Calculations on a (131)-oriented ZrGe2 surface (Cmcm) with r2SCAN+rVV10 yield a specific surface energy of 1.50 J/m2. With r2SCAN, we obtain for GdIrIn (P-62m) a ΔH_f of -0.77 eV atom⁻¹. With r2SCAN, we obtain for the (11-3) surface of CaLaCoNbO6 (Pc) a specific surface energy of 1.22 J/m2. Calculations on AgPd2F5 (C2/m) with r2SCAN yield an average volume per atom of 14.3 Å³/atom. With HSE06, we obtain for HgTe (F-43m) a calculated band gap E_g of 0.00 eV. In experiments on it, the band gap is 0 eV (a semimetal, at an unstated temperature). Calculations on BiGa2S4 (P4/nnc) with HSE06 yield a calculated band gap E_g of 3.28 eV. With r2SCAN, we obtain for dilute-limit Cr incorporation in MgSi (P2_1/m) a solution enthalpy ΔH_sol of chromium of 0.25 eV, a solution energy of Cr at the solubility limit of 1.05 eV and a Cr solute misfit volume ΔV of -7.1 Å^3. With r2SCAN+rVV10, we obtain for a (10-1)-oriented KSbP2S6 surface (P2_1) a specific surface energy of 0.20 J/m2. Calculations on UBr3F (C2/m) with r2SCAN+rVV10 yield a mass per unit volume of 5.82 g/cm3, a decomposition energy (negative if stable) of 35 meV per atom and a crystal binding energy relative to isolated atoms of 4.44 eV atom⁻¹. Calculations on Zn-site Ti (TiZn) in Zn3BeSe4 (P-43m) with the study of a defect (r2SCAN, against HSE06's band edges) yield a defect formation energy (DFE) with E_F at the center of the band gap, under defect-favoring growth conditions of 1.14 eV. Calculations on Mg8PdAl15O32 (R-3m) with r2SCAN yield a ΔH_f of -3.11 eV atom⁻¹. Calculations on SrErAuTe3 (Cmcm) with r2SCAN+rVV10 yield a mass per unit volume of 7.78 g/cm3 and a decomposition energy (negative if stable) of 19 meV per atom. With r2SCAN+rVV10, we obtain for a (001)-oriented AgHg2AlTe4 surface (I-42m) a specific surface energy of 0.24 J/m2. With RPA, on RPBE's structures, we obtain for a (31-2)-oriented Mg4VO5 surface (C2/m) (sites: 1) an adsorption energy of H2O in the random phase approximation of -0.55 eV. With r2SCAN, we obtain for the (10-11) surface of LaLuO2 (R-3m) a vacuum work function of 2.84 eV. With r2SCAN, we obtain for Th2MgGe2 (P4/mbm) an average volume per atom of 24.4 Å³/atom. Calculations on a P interstitial defect (P_i) in Zr3Ni6Al2 (Im-3m) with r2SCAN yield a P–host binding energy for a single guest atom of 3.20 eV, an excess volume of the cell with one added P atom over the pristine cell of 13.1 Å^3 and a total magnetic moment of the cell with one extra P atom relative to the pristine cell of 0.00 Bohr magnetons. With the study of doping limits (r2SCAN+rVV10, against HSE06's band edges), we obtain for Sr2As2S5 (Pca2_1) an n-type doping limit below the CBM of 0.46 eV, a p-type doping limit above the VBM of -0.22 eV and a min(n-type doping limit below CBM, p-type doping limit above VBM) of -0.22 eV. Calculations on Cu6TaNbS8 (P-4m2) with r2SCAN yield an average volume per atom of 20.7 Å³/atom. With r2SCAN, we obtain for a (114)-oriented SrCa7Ti8O24 surface (I-4m2) a specific surface energy of 1.25 J/m2. Calculations on AuGeTe (Pmn2_1) with r2SCAN+rVV10 yield a B_0 of 38 GPa. With the study of a defect (r2SCAN, against HSE06's band edges), we obtain for Fe on Al's site in Cu2Al2Se3S (C2) a defect formation energy (DFE) with E_F at the center of the band gap, under defect-favoring growth conditions of 0.26 eV. Calculations on K3TeF7 (Cm) with r2SCAN+rVV10 yield a calculated minimum direct band gap of 4.89 eV. Calculations on Mo11RhSi24 (P1) with r2SCANh yield an average volume per atom of 13.2 Å³/atom.